Simulation summary

CuPt-ordered InGaSb2 (R3m), +2% uniaxial strain along [11-20], other dimensions held by PET-OMat-S (machine-learned potential) => E_strain 2.874 meV/atom, uniaxial stress (tension positive) 1.331 GPa
Sn4GeSi3 (Pmm2, No. 25), (010) plane strained biaxially by +2.4% by GFN1-xTB (tight binding) => E_strain 9.123 meV/atom, half-trace of the in-plane stress tensor (compression negative) 2.168 GPa
rhombohedral germanium telluride by LDA => lowest zone-center optical phonon frequency (negative if imaginary) 79.02 cm^-1
4H-silicon carbide, +2.4% (0001) biaxial strain, out-of-plane dimension fixed by HSE06@PBE => theoretical band gap Eg 3.0 eV; vs observed: unstrained SiC (4H, P63mc): band gap 3.23 eV (approximate)
TaMoW2CN3 (P3m1, No. 156) by WC => DOS at EF 0.310 states/eV per atom
AgAl3 (Pm-3m) by PBEsol => volume 16 Å3/atom
HfSnSe4, 2D sheet, -0.5% in-plane biaxial strain by PBEsol => mean distance to the closest neighbouring atom 2.671 angstrom, thickness between the outermost atoms 3.196 angstrom, shortest Hf–X distance (X in the first shell) 2.659 angstrom, longest center-to-vertex distance in the Hf coordination polyhedron 2.681 angstrom
Ni5S8 (C2/m, No. 12) by PET-OMat-S (machine-learned potential) => formation enthalpy -0.3 eV atom⁻¹
CdHg4Te5 (I-4m2), -0.75% biaxial strain in the (100) plane by PET-OMat-S+D3(BJ) (machine-learned potential) => E_strain 0.837 meV/atom, half-trace of the in-plane stress tensor (compression negative) -0.502 GPa
Y2Ni12As7 (P-6, No. 174), (0001) plane strained biaxially by -1% by PBE => mean density of states in a window of roughly ±0.4 eV centred on EF 0.579 states/eV per atom, E_strain 2.239 meV/atom, half-trace of the in-plane stress tensor (compression negative) -2.629 GPa
Ni6Al7In2 (R3, No. 146), +2.4% [1-100] uniaxial strain by PBE => volume 15 Å3/atom
cubic SrTiO3 (Pm-3m) by HSE06 => theoretical minimum direct band gap 3.622 eV; vs observed: smallest direct gap 3.75 eV (perovskite, ellipsometry)